Computed values

HSE06 predicts that orthorhombic calcium stannate [Pnma, #62] has a computed least direct gap of 4.36 eV.
HSE06 predicts that tetragonal silver indium telluride [I-42d, #122] has a computed least direct gap of 0.99 eV and a computed band gap with spin-orbit coupling of 0.76 eV. In experiments on AgInTe2 (I-42d), the smallest direct gap is 1.12 eV (300 K, absorption) and the band gap is 0.96 eV (chalcopyrite).
the study of doping limits (r2SCAN, against HSE06's band edges) predicts that orthorhombic PtSiSb [Pbca, #61] has a n-type doping limit below the conduction-band bottom of -0.49 eV and a p-type doping limit above the valence-band top of -0.58 eV.
HSE06 predicts that hexagonal InGaS₃ [P6₁, #169] has a computed band gap of 3.17 eV. As measured, it has a band gap of 2.73 eV (imaging spectroscopic ellipsometry).
r2SCAN+rVV10 gives the (110) surface of Mg2VRh5B2 [P4/mbm] a surface energy of 2.53 J/m2.
r²SCAN predicts that interstitial B in SrHfO3 [Pnma] has a binding energy of one added B atom of -5.03 eV, a volume that one added B atom takes up of 15.5 Å³ and a change of the cell's net moment with one B atom added of 1 μB.
r²SCAN predicts that the (111) surface of tetragonal Nb₄NiGa [P4/mcc, #124] (no spin) has a work function of 4.06 eV.
a fit to the RPA's screening (on r2SCAN's bands) gives monoclinic YIn₃N₄ [Cm, #8] an inverse range of the screening of 1.31 Å⁻¹.
r2SCAN+U predicts that the (12-1) surface of monoclinic BaCaFeF₇ [P2₁/c, #14] has an ionization energy of 7.95 eV.
r²SCAN predicts that rhombohedral Y₂Cu₁₇ [R-3m, #166] has a volume of 13.4 Å³/atom.
the study of a defect in HSE06 (with r2SCAN's lattice and size correction) gives Mo(Sn) in cubic Ca₆SnO₈ [Fm-3m, #225] a defect's donor level by HSE06, below the conduction-band bottom of 1.64 eV, a defect's acceptor level by HSE06, above the valence-band top of 4.10 eV and a defect's deepest level by HSE06, from the nearer band edge of 2.37 eV.
r²SCAN gives orthorhombic Mg₈B₅₆O [Pmm2, #25] (no spin) a volume of 7.9 Å³/atom.
r²SCAN gives monoclinic Cu₅Nb₂₄S₄₀ [Cm, #8] a volume of 18.3 Å³/atom.
r2SCAN+rVV10 gives the (110) surface of Ca11Cu4In9 [Cmmm] a work function of 2.65 eV.
r2SCAN+rVV10 gives tetragonal Cu₃GeS₄ [I-42m, #121] a volume of 17.7 Å³/atom. Experiment gives Cu3GeS4 (C2/c) a volume of 28.57 Å³/atom (296 K, diffraction).
r2SCAN+rVV10 gives Sr6Bi3O [Cmc21] a shear modulus of 11 GPa and a Young's modulus of 29 GPa.